Simulation summary

Crystal & Space group & System & Method & Remark & Result & lab value \\
\hline
Ti4AlGaO2 & P-6m2 & 1 + 1 superlattice & PBEsol & - & calculated E_gap 0.00 eV & - \\
aluminum monosulfide & I4/mmm, #139 & - & HSE06 & - & cell length a 3.629 Å; cell parameter along the c axis 10.47 Å; crystal density 2.845 g cm⁻³; mean NN distance 2.332 Å; average nearest-neighbor distance around S (CN = 5) 2.536 Å & - \\
AgAuGa2S4 & P222_1, #17 & 2:2 superlattice & r2SCAN & - & me* 0.18 m_0 & - \\
Ti2WAl2Ga & C2/m, #12 & - & r2SCAN & - & enthalpy of formation -0.29 eV per atom & - \\
FrCdAs & P-6m2, #187 & - & PBEsol & - & V/N 34.9 A^3/atom & - \\
CeCoSiH & P4/nmm & - & r2SCAN & - & crystal density 6.665 g cm⁻³; mean NN distance 2.312 Å; cell length a 3.880 Å; cell parameter along the c axis 7.551 Å; average nearest-neighbor distance around Si (CN = 4) 2.266 Å & a = 3.955, c = 7.861 Å \\
MgAlGaSe4 & P222, #16 & 1:1 superlattice & SCAN & doubtful & directionally averaged hole effective mass (harmonic mean) 1.253 m_0 & - \\
B1 magnesium selenide & - & - & AM05 & - & enthalpy of formation -1.28 eV per atom & formation enthalpy -272 kJ/mol (NaCl type (B1), 298 K) \\
Ti2Zn3Rh3 & R-3m, #166 & 1:1 superlattice & PBEsol & - & enthalpy of formation -0.43 eV per atom & - \\
Co2AsTe2 & - & atomically thin sheet, 180°-twisted bilayer, Te-on-Te stacking & HSE06+D3(BJ) & doubtful & E_vac − EF 5.02 eV & - \\
Ba2ZrNbO6 & P4/mmm, #123 & 1:1 superlattice & PBEsol & - & enthalpy of formation -3.16 eV per atom & - \\
MgAuB4 & P6/mmm, #191 & 2:2 superlattice & TM & - & DOS near EF (about ±0.4 eV) 0.274 states/eV per atom & - \\
IrAl2 & Fm-3m & - & HSE06 & - & calculated E_gap 0.00 eV & - \\
Hf2Ti2PdCu & Cmmm, #65 & 1:1 superlattice & PBEsol & - & V/N 17.0 A^3/atom & - \\
Ta4MoWFe2 & P4/mmm, #123 & 1:1 superlattice & PBEsol & - & longitudinal wave velocity of the polycrystalline aggregate 4.827 km/s; transverse elastic wave velocity in the polycrystal 2.340 km/s; Debye temperature ΘD from the average sound velocity 316.0 K & - \\
CuAuNiSn2 & P3m1, #156 & - & r2SCAN & - & DOS near EF (about ±0.4 eV) 0.334 states/eV per atom & - \\